EAM (force field) predicts that PtAu [R-3m, rhombohedral] has a Debye temperature Θ<sub>D</sub> from the average sound velocity of 201.7 K.
DFT-PBE gives TaGe [P6<sub>3</sub>/mmc, hexagonal] (remark: without LO-TO splitting) a top zone-centre optical mode of 290 cm^-1.
r²SCAN+D4 predicts that CuTe<sub>2</sub>Cl [P2<sub>1</sub>/c, monoclinic] has a conduction-band effective mass of 0.57 m_e.
DFT-PBEsol gives BaCaNI [Pmm2, orthorhombic] (pressurized to 4 GPa) a cell volume per atom of 29 Å³ per atom.
DFT-PBE predicts that TiPtSiGe [Pmc2<sub>1</sub>, orthorhombic] (+1.5% (001) biaxial strain) has a cell volume per atom of 17 Å³ per atom.
DFT-PBEsol predicts that δ-tungsten mononitride [P-6m2, hexagonal] (+3.6% [11-20]/[0001] shear strain) has an average nearest-neighbor distance of 2.152 angstrom, a shortest N nearest-neighbour distance of 2.152 angstrom and a first-shell N bond distance (max.) of 2.220 angstrom.
TPSS gives cesium hexachlororuthenate(IV) [Fm-3m, cubic] (ε_[001] = +1.5%, uniaxial) a net magnetization of 0.2 μB per atom.
DFT (LDA) predicts that HfMoN<sub>2</sub> [P-6m2, hexagonal] has a calculated density of 12.15 g/cc, an average nearest-neighbor distance of 2.165 angstrom, a unit-cell edge length a of 2.955 angstrom, a cell length c of 5.467 angstrom and an average distance from the Mo site to its 6 nearest neighbors of 2.143 angstrom.
DFT-PBE gives V<sub>2</sub>NbMoO<sub>8</sub> [Cmmm, orthorhombic] (+1% (100) biaxial strain) a DOS within ~0.4 eV of E<sub>F</sub> of 0.515 states/eV per atom, a spin polarisation of the electronic states near the Fermi level of 63.76 %, a largest on-site spin moment of 1.467 μB, a strain energy of 2.981 meV atom⁻¹ and an average in-plane normal stress (+ tensile, − compressive) of 4.412 GPa.
PET-OMat-S (machine-learned potential) predicts that Co<sub>3</sub>PdSi<sub>4</sub> [R3, rhombohedral] has an incompressibility of 199 GPa.
RPBE+D3 gives a sheet of bismuth telluride (uniaxial strain of +2% parallel to the shortest primitive vector) an ionization potential of 5.3 eV.
PET-OMat-S (machine-learned potential) gives SnSi11 [P-4m2] (+2% biaxial strain in the (001) plane) (remark: without LO-TO splitting) a top zone-centre optical mode of 480 cm^-1.
EAM (force field) predicts that CoAg<sub>2</sub>Cu [Pmm2, orthorhombic] (-3% (001) biaxial strain) has a strain energy of 12.95 meV atom⁻¹ and an average in-plane normal stress (+ tensile, − compressive) of -4.760 GPa.
DFT-PBEsol gives Al4P3As [I-42m] a unit-cell edge length a of 5.522 angstrom, a cell length c of 11.04 angstrom, a calculated density of 2.720 g/cc, an average nearest-neighbor distance of 2.380 angstrom, a shortest P nearest-neighbour distance of 2.368 angstrom and a first-shell P bond distance (max.) of 2.378 angstrom.
DFT (r2SCAN) gives wurtzite gallium antimonide a theoretical smallest valence-to-conduction band gap at the same k-point of 0.388 eV. When GaSb (P63mc) is measured, the band gap is 0.84 eV (nanostructure, monochromated valence EELS onset).
SevenNet-l3i5 (machine-learned potential) gives ThTc2Si2 [I4/mmm] (-1.6% biaxial strain in the (001) plane) a lowest zone-centre optic mode frequency (negative when imaginary) of 59.67 cm^-1.